Computed values

Q: What does r²SCAN+rVV10 give for MoAs2Te2 (space group R3m, rhombohedral)?
A: The volume is 25.6 Å³ per atom.

Q: What does G₀W₀@r²SCAN (with r²SCAN's spin-orbit coupling added) give for Ge2N2Te (space group Cmc21, orthorhombic)?
A: The calculated direct bandgap Eg,dir (G0W0 with SOC) is 2.20 eV and the calculated minimum direct gap minus fundamental gap from G0W0 with spin-orbit coupling is 0.42 eV.

Q: What does r²SCANh give for Zn2TeS (space group I-42d)?
A: The electronic contribution to the dielectric constant is 6.41, the lowest Γ-point optical vibrational wavenumber is 71 1/cm and the top of the phonon spectrum at Γ with the LO–TO correction applied is 321 1/cm.

Task: estimate the hybrid DFT (HSE06) result for CdTiO3 (space group Pnma).
Answer: calculated smallest valence-to-conduction band separation at the same k-point 3.75 eV, density ρ 6.35 g cm⁻³ and E_compound − E_competing phases 41 meV per atom
In experiments on it, the band gap is 2.8 eV (powder, diffuse reflectance) and the density is 6.5 g/cm³ (orthorhombic, 298 K).

Task: estimate the G₀W₀@r²SCAN result for ScZrTe3 (space group R3m, rhombohedral) (start: r²SCAN).
Answer: τe at 2 eV (G₀W₀) 2.5 fs, G₀W₀ IMFP for 2 eV electrons 0.3 nm, inelastic lifetime τ of 2 eV holes in the G0W0 approximation 8.7 fs, hot-hole inelastic mean free path λh at 2 eV from one-shot GW 2.2 nm and G₀W₀ IMFP for 5 eV electrons 0.9 nm

Task: estimate the DFT (r2SCAN) result for Na2SrS2 (01-11) (space group P-3m1, trigonal).
Answer: surface formation energy 0.38 J m⁻²

Task: estimate the r²SCAN+rVV10 result for cubic antiperovskite Ba3SnO (remark: only rough, in a semimetal).
Answer: Ep,mid/Ep,max of the three principal plasma energies 1

Task: estimate the hybrid DFT (HSE06) result for BaZn(CO3)F2 (space group P63/m, hexagonal).
Answer: calculated smallest valence-to-conduction band separation at the same k-point 7.11 eV, density ρ 4.88 g cm⁻³ and E_compound − E_competing phases 6 meV per atom